Computed values

## MgAg₄Sb₂ (space group R3̄m)
PET-MAD-S 1.6 (machine-learned potential) results
lowest zone-center optical phonon frequency (negative if imaginary): 34.26 cm^-1

## Zr3CN2 (space group C2/m), C2/m order with 56% unlike pairs
LDA results
remark: doubtful: it includes the strain energy of another functional's geometry
relative energy taking the C2/m atomic ordering with 50% unlike-species pairs as zero: -0.980 meV per atom

## RhCo (space group R3̄m)
rSCAN results
average DOS within approximately ±0.2 eV of the Fermi level: 1.068 states/eV per atom
mean magnitude of the group velocity on the Fermi surface: 4.096 10⁵ m/s
spin polarisation of the electronic states near the Fermi level: -62.69 %
largest local spin magnetic moment μ_spin: 2.176 μ_B

## Cr3Si-type Nb₃Sb
WC results
remark: doubtful
average DOS within approximately ±0.2 eV of the Fermi level: 0.485 states/eV per atom

## Na2Sb2O3Se (space group Imm2)
PBE results
ρ: 4.294 g/cm³
mean nearest-neighbour distance: 2.299 Å
lattice parameter a: 4.569 Å
lattice parameter b: 4.632 Å
length of lattice vector c: 15.22 Å
mean distance between the Sb site and its first-shell neighbors: 2.282 Å

## Zr₂HfO₆ (space group P3̄m1)
HSE06 results
computed direct band gap: 5.250 eV

## Cu₂PbNP (space group P4/mmm), P = 2 GPa
PBE results
volumetric strain: -2.513 %

## Bi₂Te₃, atomically thin sheet, strained +1% along both in-plane axes
PET-OMat-S+D3(BJ) (machine-learned potential) results
ΔE vs. the undeformed cell: 1.225 meV per atom
mean in-plane stress (σ_xx + σ_yy)/2 (negative in compression): 0.589 N/m

## Zr₅C₂N₃ (space group C2/m)
PBEsol results
ΔE_f: -1.60 eV/atom

## PtOS (space group P4/nmm)
PBEsol results
average DOS within approximately ±0.2 eV of the Fermi level: 0.511 states/eV per atom

## La₂Au₄CdGe (space group R3̄m), +0.8% (101̄0) biaxial strain
PET-OMat-S (machine-learned potential) results
ΔE vs. the undeformed cell: 0.599 meV per atom
mean in-plane stress σ_∥ (positive = tensile): 0.506 GPa

## Nb₂AlC MAX phase (space group P6₃/mmc), +2% (112̄0) biaxial strain, out-of-plane dimension fixed
PBE results
average DOS within approximately ±0.2 eV of the Fermi level: 0.417 states/eV per atom

## SiGe (space group R3̄m)
MACE-MPA-0 (machine-learned potential) results
C44: 41.06 GPa

## InAlP₂ (space group P4̄m2)
GW (G₀W₀@PBE) results
computed bandgap: 2.20 eV
measured: In0.5Al0.5P (zincblende random alloy, F-43m): smallest direct gap 2.6 eV (film, low-temperature optical absorption)

## Sn2HfZrO6 (space group R3m), at 6 GPa
PBE results
directionally averaged hole effective mass (harmonic mean): 0.812 m_0

## NaH₂P₃O₉ (space group P1̄)
SevenNet-l3i5 (machine-learned potential) results
lowest zone-center optical phonon frequency (negative if imaginary): 71.69 cm^-1

## CdPbTe₂ (space group P3m1)
PBEsol+D3(BJ) results
ΔE_f: -0.07 eV/atom

## Mo3ReS8 (space group Pmm2), -4.5% biaxial strain in the (010) plane
PBE+D3(BJ) results
ΔE vs. the undeformed cell: 58.18 meV per atom
mean in-plane stress σ_∥ (positive = tensile): -12.84 GPa

## wurtzite InP (space group P63mc)
GW (G₀W₀@PBE) results
computed bandgap: 1.06 eV
measured: InP (P63mc): band gap 1.42 eV (nanostructure, 300 K, photoluminescence)

## CaMg₂Bi₂ (space group P3̄m1), +3% [0001] uniaxial strain, lateral dimensions fixed
LDA (VWN) results
directionally averaged hole effective mass (harmonic mean): 0.073 m_0
measured: unstrained CaMg2Bi2 (P-3m1): hole mass 0.46 m_e (single crystal, density-of-states mass from room-temperature Seebeck and Hall data)

## HfTiO4 (space group Pmn21)
CHGNet 0.3.0 (machine-learned potential) results
average volume per atom: 17.9 Å^3/atom

## Ti₄CN₃ (space group R3̄m), -0.75% (0001) biaxial strain
PBEsol results
average volume per atom: 9.4 Å^3/atom

## AuAg2Bi2 (space group Cmce), at 2 GPa
r2SCAN results
lattice parameter a: 10.66 Å
lattice parameter b: 8.650 Å
length of lattice vector c: 4.975 Å
ρ: 12.03 g/cm³
mean nearest-neighbour distance: 2.897 Å
shortest Ag nearest-neighbour distance: 2.831 Å

## WSe3 (space group Cmcm)
r2SCAN results
remark: doubtful: it includes the strain energy of another functional's geometry
ΔE_f: 0.16 eV/atom

## H₄AsF (space group P6₃mc)
PBE results
effective mass of electrons: 0.59 m_0

## GaAl₆P₇ (space group Cm), -2% (010) biaxial strain
MACE-MPA-0+D3(BJ) (machine-learned potential) results
ΔE vs. the undeformed cell: 9.329 meV per atom
mean in-plane stress σ_∥ (positive = tensile): -3.713 GPa

## Co3NiAl4 (space group R3)
PET-OMat-S (machine-learned potential) results
B_0: 156 GPa

## ScAlB4 (space group Pmmm)
PET-OMat-S (machine-learned potential) results
ΔE_f: -0.46 eV/atom

## SiC (space group P6₃/mmc)
r²SCAN+rVV10 results
remark: doubtful: it includes the strain energy of another functional's geometry
ΔE relative to P63mc: 839.9 meV per atom

## RbSe₄I (space group F4̄3m)
RPBE results
ΔE_f: 0.07 eV/atom

## LaLuO₃ (space group P3m1)
r2SCAN results
computed bandgap: 4.52 eV
measured: LaLuO3 (Pnma): optical gap 5.6 eV (at an unstated temperature, on a single crystal)

## InB₂N₃, atomically thin sheet, in-plane uniaxial ε = +3%, ⊥ shortest lattice translation, other dimensions kept constant
LAK results
IP: 5.36 eV